Calculated properties

DFT (PBEsol) predicts that WCr2B3 (C2/m) has a formation enthalpy of -0.5 eV per atom.

PBE+D3(BJ) gives NbMoS2Se2 (P3m1) a formation enthalpy of -0.9 eV per atom.

DFT (PBE) predicts that chalcopyrite CdSiAs2 (+4.5% biaxial strain in the (001) plane, other dimensions held) (remark: without LO-TO splitting) has a highest phonon wavenumber at q = 0 (without LO–TO splitting) of 331 cm-1.

r2SCAN+rVV10 predicts that GeCr2SiTe6 (R3) has a net magnetic moment μ of 0.6 μB/atom.

DFT (r2SCAN) gives CaZn3O4 (Amm2) a cell length a of 3.382 angstrom, a unit-cell edge length b of 7.854 angstrom, a unit-cell edge length c of 8.256 angstrom, a ρ_calc of 4.547 g/cc, a mean nearest-neighbour distance of 1.985 angstrom and a d_min(O–first shell) of 1.943 angstrom.

DFT (PBEsol) predicts that BaSO4 (Cmcm) has a B_0 of 49 GPa. In experiments on BaSO4 (Pnma), the bulk modulus is 55 GPa (295 K, Voigt-Reuss-Hill average of measured elastic constants).

DFT-LDA predicts that B5P3As2 (R3m) has a mean atomic volume of 12 A^3/atom.

PBE0@PBE gives Tl2SiF6 (Fm-3m) a calculated band gap of 6.8 eV.

DFT (PBE) gives La2ScAlO6 (P4/mmm) (at 2 GPa) a mean atomic volume of 12 A^3/atom.

PBE0 gives TlInClBr (P4mm) (-1% uniaxial strain along [001]) a calculated minimum vertical band gap of 3.014 eV.

DFT (r2SCAN) predicts that rock-salt TlCl has a mean atomic volume of 33 A^3/atom. Measurements on TlCl (Pm-3m) find a volume of 29.68 Å³/atom (diffraction).

PBE+U predicts that HgInNiO4 (Imma) has a highest spin magnetic moment among all atomic sites of 1.500 μB.

DFT (PBE) predicts that GeSi2N4 (Cc) has a mean atomic volume of 10 A^3/atom.

DFT (PBE) predicts that IrCu (P-6m2) has a single-crystal elastic constant C13 of 135.2 GPa, a single-crystal elastic constant C33 of 348.9 GPa, a single-crystal elastic constant C44 of 54.53 GPa, an isotropic Poisson ratio (VRH) of 0.333, a longitudinal acoustic velocity (polycrystalline average) of 4.731 km s⁻¹ and a shear sound speed (polycrystalline) of 2.366 km s⁻¹.

PBE+U predicts that Sr3MnV2O9 (P1) has a mean atomic volume of 13 A^3/atom.

DFT (PBEsol) predicts that Ta2VC3 (Immm) (-1.2% biaxial strain in the (100) plane) has a DOS within ~0.2 eV of E_F of 0.422 states/eV per atom, an E_strain of 7.038 meV atom⁻¹ and a mean in-plane stress (negative in compression) of -8.626 GPa.

DFT (r2SCAN) predicts that RuPtCu2Al8 (C222) has a mean atomic volume of 15 A^3/atom.

HSE06@PBE predicts that an ultrathin sheet of Sn2Ge2S3Te (remark: doubtful) has an ionization potential of 4.7 eV.

PET-OMat-S (machine-learned potential) predicts that InGa3N3As (Cm) has a formation enthalpy of -0.1 eV per atom.

PBE+rVV10L predicts that MnNi2Zn (Pmmm) has a net magnetic moment μ of 1.1 μB/atom.

DFT (PBEsol) gives PtCo3Ge2Si2 (Pm) (-2% uniaxial strain along [001]) a DOS within ~0.2 eV of E_F of 0.489 states/eV per atom, an E_strain of 3.134 meV atom⁻¹ and a longitudinal stress in uniaxial tension (+) or compression (−) of -3.473 GPa.

DFT (PBEsol) gives Hf3Zr3N4 (Cm) (-2% uniaxial strain along [001]) a maximum distance from Zr to its first-shell neighbors of 2.300 angstrom and a mean transverse strain ε_trans of 0.536 %.

DFT (r2SCAN) predicts that MnB2 (P6/mmm) (-1.2% biaxial strain in the (11-20) plane) (remark: not the ground state) has a net magnetic moment μ of 0.9 μB/atom. As measured, unstrained MnB2 (AlB2 type, P6/mmm) has a saturation moment per atom of 0.0833 μB (bulk magnetic measurements).

optB86b-vdW predicts that Nb (Im-3m) has a DOS within ~0.2 eV of E_F of 1.505 states/eV per atom, an average v_F of 5.644 10⁵ m/s, a Voigt–Reuss–Hill shear modulus of 29.23 GPa, a VRH-averaged elastic modulus E of 83.18 GPa, a single-crystal elastic constant C11 of 257.9 GPa and a single-crystal elastic constant C12 of 140.9 GPa. Experiment gives Nb (Im-3m) a shear modulus of 38.25 GPa (polycrystal, averaged literature data, extrapolated to 0 K with empirical linear temperature law), a Young's modulus of 103 GPa (wire), a C11 of 246 GPa (single crystal, 298 K, adiabatic) and a C12 of 132 GPa (single crystal, 298 K).